Simulation summary

L21 ZrCu2Al; PW91; atomic volume: 15.3 Å³ per atom
rutile SnO2 (No. 136), -1.5% biaxial strain in the (001) plane; GGA-PBEsol; atomic volume: 12.0 Å³ per atom [experiment: unstrained SnO2 (P42/mnm): volume = 11.92 Å³/atom (diffraction)]
CdPbSe2 (P-4m2); WC; E_form: -0.37 eV/atom
Ir3Cu (P-6m2); r²SCAN; atomic volume: 13.7 Å³ per atom
tetragonal intermetallic PtCuAl4 (No. 97); GGA-PBE; density of states N(E) averaged over approximately E_F ± 0.2 eV: 0.373 states/eV per atom
δ-TiH2 (No. 225), at 1.5 GPa; GGA-PBEsol; density of states N(E) averaged over approximately E_F ± 0.2 eV: 0.558 states/eV per atom; average v_F: 1.956 10⁵ m/s; stiffness matrix element C11: 131.5 GPa; stiffness matrix element C12: 170.2 GPa; stiffness matrix element C44: -15.75 GPa
orthorhombic gallium aluminum nitride (Ga2AlN3) (No. 44); GGA-PBEsol; effective mass of electrons: 0.21 mₑ
rhombohedral tantalum niobium molybdenum carbide (TaNbMoC2) (No. 160); r²SCAN; density of states N(E) averaged over approximately E_F ± 0.2 eV: 0.496 states/eV per atom; G_VRH: 148.5 GPa; Hill-averaged Young's modulus: 379.5 GPa; stiffness matrix element C11: 496.9 GPa; stiffness matrix element C12: 142.3 GPa; stiffness matrix element C13: 201.6 GPa
rhombohedral barium mercury oxide (BaHgO2) (No. 166), -0.5% biaxial strain in the (0001) plane; SCAN; atomic volume: 23.9 Å³ per atom [experiment: unstrained BaHgO2 (P6322): volume = 20.59 Å³/atom (diffraction)]
Cu, -1.6% biaxial strain in the (001) plane; GFN1-xTB (tight binding); strain energy: 0.965 meV atom⁻¹; direction-averaged in-plane stress σ_ip (positive for tension): -0.940 GPa
tetragonal Cs2IBr (No. 123); GGA-PBE; atomic volume: 43.9 Å³ per atom
wurtzite ZnS (No. 186), started as wurtzite; GGA-PBEsol; density: 4.203 g/cm3; mean NN distance: 2.320 Å; lattice constant a: 3.784 Å; cell length c: 6.210 Å; minimum pair distance r_min around Zn sites: 2.320 Å [experiment: density = 4.09 g/cm³ (wurtzite 2H, X-ray density), a = 3.82, c = 6.26 Å (wurtzite, 300 K)]